DFT results

DFT-PBEsol predicts that hcp yttrium (remark: without LO-TO splitting) has a top optical phonon of 157 cm⁻¹.

DFT-PBEsol gives zircon-type lutetium orthophosphate (No. 141) (external pressure of 12 GPa) a bulk modulus of 218 GPa. When LuPO4 (I41/amd) at ambient pressure is measured, the bulk modulus is 169.3 GPa (Hill average of elastic constants measured by Brillouin scattering).